N3Ta2V [P-6m2, no. 187] was studied in SevenNet-0 (machine-learned potential), where its formation energy equals -0.94 eV atom⁻¹. titanium(IV) oxide [P42/nmc, no. 137] was studied in B3LYP, where its theoretical band-gap energy equals 4.30 eV. Experiment gives TiO2 (phase not stated) a band gap of 3.0 eV (bulk). Within rev-vdW-DF2, AsIRu [P-6m2, no. 187] is found to have a near-Fermi-level density of states (DOS, window half-width ≈ 0.2 eV) of 1.155 states/eV per atom. Within DFT (PBE), Ca4Al2Mn2O11 [P4/mmm] (remark: not the ground state) is found to have a total magnetic moment per atom of 0.32 μB per atom. Cl4CuIn [P2/m, no. 10] was studied in HSE03, where its theoretical minimum direct energy gap equals 1.854 eV. IrSbSc [P-62m, no. 189] was studied in r2SCAN meta-GGA (remark: without LO-TO splitting), where its top zone-centre optical mode equals 258 1/cm. Within DFT (PBE), PtSrZn [Ima2, no. 46] is found to have an a-axis lattice constant of 4.704 Å, a unit cell dimension b of 7.885 Å, a c-axis lattice parameter of 7.346 Å, a density ρ of 8.487 g/cm³, a mean nearest-neighbour (NN) spacing of 2.760 Å and a distance from zinc to the closest atom in its first coordination shell of 2.568 Å. Mn2Ni3Pt3 [P4mm, no. 99] (under uniaxial strain of +2% in the [100] direction) was studied in MACE-MPA-0 (machine-learned potential), where its V/N equals 13.6 Å^3/atom. Within EAM (force field), Au3Cu [Pm-3m] (+0.5% biaxial strain in the (001) plane) is found to have a V/N of 15.7 Å^3/atom. Measurements on unstrained Au3Cu (Pm-3m) find a volume of 17.07 Å³/atom (diffraction). NiRu [P4/mmm, no. 123] was studied in DFT (PBE), where its near-Fermi-level density of states (DOS, window half-width ≈ 0.2 eV) equals 1.377 states/eV per atom and its mean magnitude of the group velocity on the Fermi surface equals 3.730 10⁵ m/s. Within DFT-LDA, VSSe [P3m1] (on the lattice of SnSSe) is found to have a total magnetic moment per atom of 0.38 μB per atom. Within DFT (PBE), CSn7 [P-43m, no. 215] is found to have a near-Fermi-level density of states (DOS, window half-width ≈ 0.2 eV) of 0.373 states/eV per atom. Within DFT (PBEsol), B3Ga3Y [R3m, no. 160] is found to have a density ρ of 4.671 g/cm³, a mean nearest-neighbour (NN) spacing of 1.957 Å, an a-axis lattice constant of 7.612 Å, a c-axis lattice parameter of 7.023 Å and an average Y-site bond length (3 nearest neighbors) of 2.598 Å. Ba4KOSb3 [I4/mcm, no. 140] (under uniaxial strain of +1% in the [001] direction) was studied in DFT (PBE), where its V/N equals 37.7 Å^3/atom. Within DFT-LDA, AsIn3P2 [I-4m2, no. 119] (remark: doubtful: the gap is so narrow that the bands may be crossed or inverted) is found to have a theoretical band-gap energy of 0.05 eV. Within DFT (PBEsol), Cu4Ga3O8Sc [P-3m1, no. 164] is found to have a density ρ of 5.811 g/cm³, a mean nearest-neighbour (NN) spacing of 1.883 Å, an a-axis lattice constant of 3.033 Å, a c-axis lattice parameter of 22.83 Å and an average Sc-site bond length (6 nearest neighbors) of 2.064 Å.